Computed values

Crystal, Space group, Case, Functional, Remark, Result, expt.
CsBrF2, R-3m, -, GGA-PBEsol, -, static dielectric constant 7.9, -
trigonal lithium barium oxide (Li₂BaO₂), No. 164, -, HSE, -, volume 13.7 Å³ per atom, -
monoclinic intermetallic TiTaAl₂, No. 10, -, RPA@r2SCAN, doubtful: it includes the strain energy of another functional's geometry, formation energy -0.14 eV per atom, -
Y2MoAl3, R-3m, -, HSEsol+SOC, -, computed band gap 0.00 eV, -
trigonal In₆N₂PAs₃, No. 156, -, HSE, -, density of states within about 0.4 eV of the Fermi level 0.064 states/eV per atom, -
trigonal Al₂CF₂, No. 164, -, GGA-PBEsol, -, lowest optical phonon at the zone centre (negative if imaginary) 105.0 cm⁻¹, -
hexagonal intermetallic SrNi₂Cu₃, No. 191, using the SrNi₂Zn₃ cell parameters, LAK, -, net magnetic moment 0.05 μB per atom, -
cubic ordered Ga₀.₂₅Al₀.₇₅N, No. 215, biaxially strained by +1.5% in the (001) plane, PBEsol+D3(BJ), -, computed smallest direct gap 3.135 eV, "Ga0.25Al0.75N (alloy, P63mc): band gap 5.2 eV (film, doped, 295 K, photoluminescence)"